First-principles data

[r²SCAN+rVV10] AlGa3La3 in C2/m: largest local moment = 0.13 μ_B, saturation magnetisation μ_0M_s = 0.06 T, abs((N_↑ − N_↓)/(N_↑ + N_↓)) at EF = 25 %
[DFT-r2SCAN] TmMoO4 in C2/c (remark: 4f moments left out): largest local moment = 0.46 μ_B, saturation magnetisation μ_0M_s = 0.00 T, E(lowest non-FM order) − E(FM) = -2 meV per magnetic atom
[DFT-r2SCAN] Fe3GeMn2 in P6_3/mmc (remark: the magnetic order is undecided): largest local moment = 3.71 μ_B, saturation magnetisation μ_0M_s = 2.11 T, abs((N_↑ − N_↓)/(N_↑ + N_↓)) at EF = 14 %, E(lowest non-FM order) − E(FM) = 3 meV per magnetic atom
[DFT-r2SCAN] NiAs-type AsMn: largest local moment = 3.73 μ_B, saturation magnetisation μ_0M_s = 1.23 T, abs((N_↑ − N_↓)/(N_↑ + N_↓)) at EF = 8 %, E(lowest non-FM order) − E(FM) = 74 meV per magnetic atom; vs observed: ordered moment 3.3 μB (for Mn, 4 K, neutron diffraction), saturation magnetisation 1.09 T (low temperature, T to 0 K)
[r²SCAN+U] In3MoO7 in P2_1 (remark: the magnetic order is undecided): largest local moment = 0.48 μ_B, saturation magnetisation μ_0M_s = 0.09 T
[r²SCAN+U] CoO6Si2Zn in C2/c: largest local moment = 2.62 μ_B, saturation magnetisation μ_0M_s = 0.00 T, E(lowest non-FM order) − E(FM) = -1 meV per magnetic atom
[DFT-r2SCAN] CdCsGdSe3 in Cmcm: largest local moment = 6.99 μ_B, saturation magnetisation μ_0M_s = 0.00 T, E(lowest non-FM order) − E(FM) = -2 meV per magnetic atom
[DFT-r2SCAN] Mn2Fe3Al4 in I4/mmm: largest local moment = 2.91 μ_B, saturation magnetisation μ_0M_s = 0.00 T, abs((N_↑ − N_↓)/(N_↑ + N_↓)) at EF = 0.00 %, E(lowest non-FM order) − E(FM) = -92 meV per magnetic atom
[DFT-r2SCAN] La4IrO7 in C2/m (remark: the magnetic order is undecided): largest local moment = 0.06 μ_B, saturation magnetisation μ_0M_s = 0.01 T, abs((N_↑ − N_↓)/(N_↑ + N_↓)) at EF = 12 %, E(lowest non-FM order) − E(FM) = 2 meV per magnetic atom
[DFT-r2SCAN] Co4Fe3Ga in P4/mmm: largest local moment = 3.07 μ_B, saturation magnetisation μ_0M_s = 1.90 T, abs((N_↑ − N_↓)/(N_↑ + N_↓)) at EF = 80 %, E(lowest non-FM order) − E(FM) = 241 meV per magnetic atom
[DFT-r2SCAN] BaLa2O2 in I4/mmm: largest local moment = 0.20 μ_B, saturation magnetisation μ_0M_s = 0.00 T, abs((N_↑ − N_↓)/(N_↑ + N_↓)) at EF = 0.00 %, E(lowest non-FM order) − E(FM) = -26 meV per magnetic atom
[DFT-HSE06] Mg2O4V in I4_1/amd (remark: the magnetic order is undecided): largest local moment = 0.75 μ_B, saturation magnetisation μ_0M_s = 0.16 T, E(lowest non-FM order) − E(FM) = 0.0 meV per magnetic atom